Simulation summary

InP, +1% uniaxial strain parallel to [111]; PBE+D3(BJ); electron effective mass m* 0.04 m_e [experiment: unstrained InP (F-43m): electron mass = 0.077 m_e (conductivity)]
ordered Ga0.25Al0.75N (P1), Cm configuration, 42% heteroatomic pairs; r2SCAN meta-GGA; volume per atom 11 Å3/atom
L10 FePt; r2SCAN meta-GGA (remark: doubtful: it includes the strain energy of another functional's geometry); formation energy per atom -0.3 eV atom⁻¹ [experiment: formation enthalpy = -45.9 kJ/mol (give or take 0.02)]
MnFe2Pd2Ni7 (Pmm2); DFT (PBE); longest Fe bond length in the first coordination shell 2.618 Å
GeSi2 (P-3m1), -2.4% uniaxial strain parallel to [1-100]; rSCAN; theoretical bandgap energy 0.4 eV
β′-MoO3 (P21/c), -1% (001) biaxial strain; DFT (PBEsol); theoretical bandgap energy 1.5 eV [experiment: unstrained MoO3 (orthorhombic alpha-MoO3, Pnma): band gap = 3.2 eV]
PbSnSTe (Pmmn); DFT (PBE); volume per atom 30 Å3/atom
InSbSe3, 2D sheet; DFT (PBEsol) (remark: without LO-TO splitting); maximum zone-center phonon frequency (no LO-TO splitting) 208 1/cm